Calculated properties

With GGA-PBEsol, we obtain for HfNb2Ta2 in C2/m a volume of 18.3 Å³/atom.

With GGA-PBEsol, we obtain for OSb2Sr4 in I4mm a volume of 29.7 Å³/atom.

Calculations on GeSi9Sn2 in P3m1 (+1.2% uniaxial strain along [0001]) with r2SCAN-L yield a volume of 22.6 Å³/atom.

Calculations on HfTaPd10 in C2/m with r2SCAN+SOC yield a volume of 15.3 Å³/atom.

Calculations on AsCuNa2Se4 in I-42m with r²SCAN yield a volume of 26.5 Å³/atom.

Calculations on Ti5Cu in Cmmm with r²SCAN yield a volume of 16.2 Å³/atom.

Calculations on In in R-3m with r²SCAN yield a volume of 32.7 Å³/atom. In the lab, In (I4/mmm) shows a volume of 25.49 Å³/atom (diffraction).

Calculations on AgMg2Pt in P4/mmm with DFT-LDA yield a volume of 15.9 Å³/atom.

With HSE, we obtain for InLi2Pt in F-43m a volume of 15.8 Å³/atom.

Calculations on MgS2Zn in Pna21 with r2SCAN+D4 yield a volume of 20.9 Å³/atom.

Calculations on MnTa2 in P21/m with r²SCAN yield a volume of 15.6 Å³/atom.

With GGA-PBEsol, we obtain for Mo2NbTa4 in Cmmm a volume of 17.4 Å³/atom.

With r²SCAN, we obtain for GaIn5P6 in P31m a volume of 24.8 Å³/atom.

Calculations on Ga2IrRuY in I-4m2 with r2SCAN+SOC yield a volume of 17.8 Å³/atom.

Calculations on CdMg5Sn2Zn4 in I4/mmm with r2SCAN+rVV10 yield a volume of 19.3 Å³/atom.

With DFT-LDA, we obtain for Br2IK in P63/mmc a volume of 43.7 Å³/atom.